Task: estimate the HSE06 hybrid DFT result for HfMo3 (space group P4/mmm).
Answer: K0 226 GPa

Task: estimate the HISS+SOC result for TiNb2B6 (space group R-3m).
Answer: average volume per atom 8.8 Å^3/atom

Q: What does HSE06 hybrid DFT give for Mo2GaC MAX phase (space group P63/mmc) (-1% equibiaxial strain in (0001)) (remark: without LO-TO splitting)?
A: The highest phonon wavenumber at q = 0 (without LO–TO splitting) is 664 cm-1.

Task: estimate the r2SCAN meta-GGA result for La2Ir2Ni (space group Immm) (remark: without LO-TO splitting).
Answer: highest phonon wavenumber at q = 0 (without LO–TO splitting) 234 cm-1

Q: What does DFT (PBEsol) give for LaInTe (space group P4/nmm)?
A: The stiffness matrix element C33 is 77.52 GPa, the stiffness matrix element C44 is 16.17 GPa, the Voigt-Reuss-Hill Poisson ratio ν_VRH is 0.299, the longitudinal acoustic velocity (polycrystalline average) is 3.477 km s⁻¹, the polycrystalline shear wave velocity is 1.860 km s⁻¹ and the Debye temperature derived from elastic moduli is 200.1 K.

Task: estimate the HSE06 hybrid DFT result for AgCdAsS4 (space group I-4) (on the lattice of AgZnAsS4).
Answer: calculated Eg (direct) 2.680 eV

Q: What does DFT-LDA give for Cd2STe (space group P-4m2) (+2.4% uniaxial strain along [100])?
A: The strain-induced change in total energy is 2.274 meV per atom and the axial stress under uniaxial loading (tensile positive) is 1.131 GPa.

Q: What does r2SCAN meta-GGA give for Zr2S (space group P63/mmc) ([0001] axis strained uniaxially by +0.75%)?
A: The near-Fermi-level density of states (DOS, window half-width ≈ 0.2 eV) is 0.405 states/eV per atom, the strain-induced change in total energy is 0.845 meV per atom and the axial stress under uniaxial loading (tensile positive) is 1.642 GPa.

Task: estimate the HSE06 hybrid DFT result for In7Sb2 (space group P-31m).
Answer: calculated VBM–CBM gap 0.00 eV

Q: What does HSE06 hybrid DFT give for GaAlIn2Sb4 (space group Cm)?
A: The calculated VBM–CBM gap is 0.66 eV.

Task: estimate the DFT-LDA result for CoAgGaSe2S (space group P1) (remark: not the ground state).
Answer: near-Fermi-level density of states (DOS, window half-width ≈ 0.4 eV) 0.672 states/eV per atom, DOS spin polarization near EF -57.48 % and maximum site-projected spin moment 2.074 Bohr magnetons

Q: What does r²SCAN+D3(BJ) give for Sc2H2IBr3 (space group P3m1)?
A: The heat of formation is -1.58 eV per atom.

Q: What does HSE06 hybrid DFT give for scheelite SrWO4 (space group I41/a) (-1.5% uniaxial strain along [110])?
A: The calculated VBM–CBM gap is 6.05 eV.

Q: What does r2SCAN meta-GGA give for CuPt-ordered Ga2PAs (space group R3m)?
A: The K0 is 81 GPa.

Q: What does HSE06 hybrid DFT give for PbLa2TiO6 (space group R-3)?
A: The average volume per atom is 15.0 Å^3/atom.

Task: estimate the r2SCAN meta-GGA result for Heusler MnCo2Si (space group Fm-3m) (-0.5% biaxial strain in the (001) plane) (remark: without LO-TO splitting).
Answer: highest phonon wavenumber at q = 0 (without LO–TO splitting) 331 cm-1

Q: What does r²SCAN+SOC give for MgAu2ZnSn (space group P3m1) (remark: doubtful)?
A: The near-Fermi-level density of states (DOS, window half-width ≈ 0.2 eV) is 0.229 states/eV per atom.

Task: estimate the PET-OMAD-S+D3(BJ) (machine-learned potential) result for BeZn2CdS4 (space group P-42m) (remark: without LO-TO splitting).
Answer: highest phonon wavenumber at q = 0 (without LO–TO splitting) 523 cm-1

Q: What does rVV10 give for β-white P (at 1 gigapascals) (remark: without LO-TO splitting)?
A: The highest phonon wavenumber at q = 0 (without LO–TO splitting) is 583 cm-1.
In the lab, P (orthorhombic A17 black phosphorus, Cmce) at ambient pressure shows a highest zone-centre phonon of 467 cm⁻¹ (Raman).

Task: estimate the AM05 result for Mg3Ir2Ag (space group P4/mmm).
Answer: heat of formation -0.21 eV per atom

Task: estimate the r2SCAN meta-GGA result for Ba4PCl5 (space group Immm).
Answer: D_calc 3.489 g/cm^3, average nearest-neighbor distance 3.125 Å, cell parameter a 4.775 Å, b lattice parameter 8.571 Å, lattice parameter c 17.62 Å and mean bond length between the P site and its 6 nearest neighbours 3.224 Å

Q: What does rigid-ion Morse (force field) give for Sr2SiO4 (space group P21/m)?
A: The K0 is 49 GPa.

Q: What does r2SCAN meta-GGA give for Sc2CaSnO6 (space group R3)?
A: The εs is 14.6.

Task: estimate the DFT (PBEsol) result for AuAgCl6 (space group R-3) (-0.5% equibiaxial strain in (0001)).
Answer: lowest zone-centre optic mode frequency (negative when imaginary) 57.21 cm-1

Task: estimate the optB86b-vdW result for Mg6AgGa (space group I4/mmm).
Answer: near-Fermi-level density of states (DOS, window half-width ≈ 0.2 eV) 0.349 states/eV per atom

Task: estimate the GAM result for PbCdSn2Se4 (space group P2/m) ([100] axis strained uniaxially by +1.5%).
Answer: strain-induced change in total energy 0.854 meV per atom and axial stress under uniaxial loading (tensile positive) 0.679 GPa

Q: What does r2SCAN meta-GGA give for NaLiCdSiS2Se2 (space group P1)?
A: The electron band mass is 0.25 m₀.

Task: estimate the HSE06 hybrid DFT result for MgLuPt2Al2 (space group P-3m1) (on the lattice of MgLaPt2Al2).
Answer: calculated VBM–CBM gap 0.00 eV

Q: What does HSE06 hybrid DFT give for Li2SrSe2 (space group P-3m1)?
A: The calculated VBM–CBM gap is 3.84 eV.

Q: What does r²SCANh give for Li3LaP2 (space group P-3m1)?
A: The calculated VBM–CBM gap is 1.23 eV.

Task: estimate the r2SCAN meta-GGA result for In2S (space group Cmcm) (remark: without LO-TO splitting).
Answer: highest phonon wavenumber at q = 0 (without LO–TO splitting) 161 cm-1

Task: estimate the SCAN result for VWSe2Te2 (space group P3m1).
Answer: net magnetic moment μ 0.17 μ_B/atom